{"formula": "palladium(II) metaarsenate", "sg": "P-31m", "xc": "HSE", "largest atomic magnetic moment [μB]": 1.44, "Js [T]": 0.00, "energy gain of the FM state over the most stable alternative spin configuration [meV per magnetic atom]": -29, "experiment": "ordered moment = 1.92 μB (for Pd, at 5 K, by neutron diffraction, on a powder)"}
{"formula": "FeAsP", "sg": "P2/m", "xc": "r²SCAN", "formation energy from the elements [eV atom⁻¹]": -0.24}
{"formula": "KSbP2S6", "sg": "P2_1", "xc": "HSE", "computed electronic band gap [eV]": 3.17, "experiment": "optical gap = 2.9 eV (give or take 0.1, at room temperature, by diffuse reflectance, on a powder)"}
{"formula": "Ba2SeS", "sg": "R-3m", "xc": "GGA-PBE", "formation energy from the elements [eV atom⁻¹]": -2.10}
{"formula": "TiMoNi2B2 (titanium molybdenum nickel boride)", "sg": "Pmn2_1", "xc": "r²SCAN", "bulk modulus B0 [GPa]": 273}
{"formula": "NaVSi2O6", "sg": "C2/c", "xc": "r²SCAN", "formation energy from the elements [eV atom⁻¹]": -2.83}
{"formula": "ditellurium iodide", "sg": "Pmmm", "xc": "r2SCAN+rVV10", "average volume per atom [Å^3/atom]": 34.9, "experiment": "Te2I (Pnma): volume = 35.98 Å³/atom (diffraction)"}
{"formula": "Mn4SbAs3", "sg": "P-6m2", "xc": "r2SCAN with spin-orbit coupling in second variation", "orbital magnetic moment of the most magnetic atom (r2SCAN) [μB]": 0.021}
{"formula": "Ni5Al3Si2 (nickel aluminum silicide)", "sg": "R-3m", "xc": "GGA-PBE", "computed electronic band gap [eV]": 0.00}
{"formula": "tungsten dioxydichloride", "sg": "Fmm2", "xc": "r2SCAN+rVV10", "total magnetic moment per atom [μ_B/atom]": 0.00}
{"formula": "2H-tungsten telluride", "sg": "P6_3/mmc", "xc": "HSE", "computed electronic band gap [eV]": 1.27, "experiment": "WTe2 (1T'): band gap = 0.06 eV (monolayer, film, epitaxial, approximate, spin-orbit gap, STS and ARPES)"}
{"formula": "RbNaZrF6 (rubidium sodium zirconium fluoride)", "sg": "Immm", "xc": "r²SCAN", "average volume per atom [Å^3/atom]": 16.8}
{"formula": "CaPt(CN)2", "sg": "C2/m", "xc": "GGA-PBEsol", "formation energy from the elements [eV atom⁻¹]": -0.31}
{"formula": "K3Pb2Cl8", "sg": "P-1", "xc": "r2SCAN+rVV10", "remark": "the magnetic order is undecided", "total magnetic moment per atom [μ_B/atom]": 0.00}
{"formula": "Li2B2S5", "sg": "Fmm2", "xc": "r²SCAN", "crystal density [g/cm³]": 1.78, "cohesive energy of the solid [eV atom⁻¹]": 4.19}
{"formula": "NaAgGa2O4 (sodium silver gallium oxide)", "sg": "I-4", "xc": "r2SCAN+rVV10", "average volume per atom [Å^3/atom]": 13.1}
{"formula": "Pb2PtI6", "sg": "P21/c", "xc": "HSE", "computed electronic band gap [eV]": 1.90}
{"formula": "Sr4Cu2Fe2O9 (strontium copper iron oxide)", "sg": "P4/mmm", "xc": "r2SCAN+rVV10", "average volume per atom [Å^3/atom]": 13.0}
{"formula": "BaYAgTe3", "sg": "Cmcm", "xc": "r2SCAN+rVV10", "computed electronic band gap [eV]": 1.01}
{"formula": "Na3PtSb (sodium platinum antimonide)", "sg": "P2_13", "xc": "r²SCAN", "total magnetic moment per atom [μ_B/atom]": 0.00}
{"formula": "KOs(PO4)2", "sg": "C2/m", "xc": "HSE", "average volume per atom [Å^3/atom]": 14.5}
{"formula": "NaZrS2 (sodium zirconium sulfide)", "sg": "R-3m", "xc": "rev-vdW-DF2", "formation energy from the elements [eV atom⁻¹]": -1.61}
{"formula": "LiLaTiO4", "sg": "P4/nmm", "xc": "the RPA on the volume (on PBEsol's orbitals)", "volume in the random-phase approximation [Å^3/atom]": 12.24, "experiment": "volume = 12.28 Å³/atom (diffraction)"}
{"formula": "LaCrSe2Cl", "sg": "Cmcm", "xc": "r²SCAN", "average volume per atom [Å^3/atom]": 24.0}